formula, symmetry, system, method, remark, result, experiment
Cd3Sc3P3SeS2, Cm, -, BEEF-vdW, -, ΔHf -0.88 eV/atom, -
V2MoSi, Ama2, -, HSEsol, "doubtful: the average over energy may be far from the value at the Fermi level itself, and can even change the other way", density of states within about 0.2 eV of the Fermi energy 0.327 states/eV per atom, -
SnCd4Se5, I-4, under biaxial strain of +3% in the (001) plane, DFT (PBEsol), -, low-frequency dielectric constant 12.9, -
SrIrRh, Imma, -, DFT (PBEsol), -, bulk modulus 145 GPa, -
In2SiGeO7, Imma, -, r2SCAN+D3(BJ)-ATM, doubtful: the cell and its end members may not have kept one structure, mixing enthalpy with respect to Fd-3m In2Si2O7 and Fd-3m In2Ge2O7 -1.798 meV per atom, -
LaRu2Si2N, I4/mmm, [110] axis strained uniaxially by -1.5%, optB88-vdW, -, density of states within about 0.2 eV of the Fermi energy 0.289 states/eV per atom; energy relative to the unstrained structure 2.194 meV per atom; σ_uniaxial (tensile > 0) -2.753 GPa, -
Mg2SiO4, P-3m1, [1-100] axis strained uniaxially by -1.2%, DFT (PBEsol), -, energy relative to the unstrained structure 0.663 meV per atom; σ_uniaxial (tensile > 0) -1.717 GPa, -
Cs2TlPO4, Imm2, -, r2SCAN meta-GGA, -, volume per atom 21.4 Å³/atom, -
CdHgZn2S4, Cm, [010] axis strained uniaxially by -1.5%, Stillinger-Weber (force field), -, volume per atom 22.1 Å³/atom, -
HfZrCS, R3m, -, GAM, -, density of states within about 0.2 eV of the Fermi energy 0.108 states/eV per atom, -
TaAlCo4, F-43m, at the lattice parameters of TaNiCo4, DFT (PBEsol), -, lowest ω_opt(Γ) (< 0 if imaginary) 27.91 cm^-1, -
NbB4, P63/mmc, -, r2SCAN meta-GGA, -, ΔHf -0.23 eV/atom, -
PtCuPSe2, Cmc21, at the lattice parameters of PtCuPS2, r2SCAN meta-GGA, -, nearest-neighbor distance averaged over all atoms 2.260 Å; average nearest-neighbor distance at the 4-coordinate Se site 2.339 Å, -
Lu2TeS, R-3m, -, r2SCAN meta-GGA, -, bulk resistivity at room temperature 64.6 micro-ohm cm, -
Sc3Bi2, R-3m, -, PET-OMat-S (machine-learned potential), -, bulk modulus 50 GPa, -
Cd2GeSiAs4, I-4, -, DFT (PBEsol), -, bulk modulus 64 GPa, -
Ag2CdGeS4, I-4, "+2.25% (001) biaxial strain, out-of-plane dimension fixed", r2SCAN meta-GGA, without LO-TO splitting, ω_max(Γ) 348 cm^-1, -
AlTe, R3m, 8 GPa, DFT-LDA, -, volume per atom 25.5 Å³/atom, -
TiPt4, I4/m, -, optB88-vdW, doubtful: it includes the strain energy of another functional's geometry, ΔHf -0.61 eV/atom, -
NbAu4, I4/m, [001] axis strained uniaxially by -1.6%, HSEsol, -, computed E_gap 0.00 eV, -
Cu3BiS4, I-42m, -, DFT (PBEsol), -, density of states within about 0.4 eV of the Fermi energy 0.578 states/eV per atom, -
AuInPd2, P4mm, -, HISS+SOC, doubtful, mean magnitude of the group velocity on the Fermi surface 9.902 10⁵ m/s, -
ottemannite (Sn2S3), Pnma, +1.5% uniaxial strain along [010], HSE06 hybrid DFT, -, computed minimum direct band gap 1.613 eV; energy relative to the unstrained structure 1.261 meV per atom; σ_uniaxial (tensile > 0) 1.047 GPa, -
rock-salt GaTe, Fm-3m, "+2.25% shear, axes [001] and [110]", HISS, without LO-TO splitting, ω_max(Γ) 66 cm^-1, unstrained GaTe (C2/m): highest zone-centre phonon 284 cm⁻¹ (Raman scattering)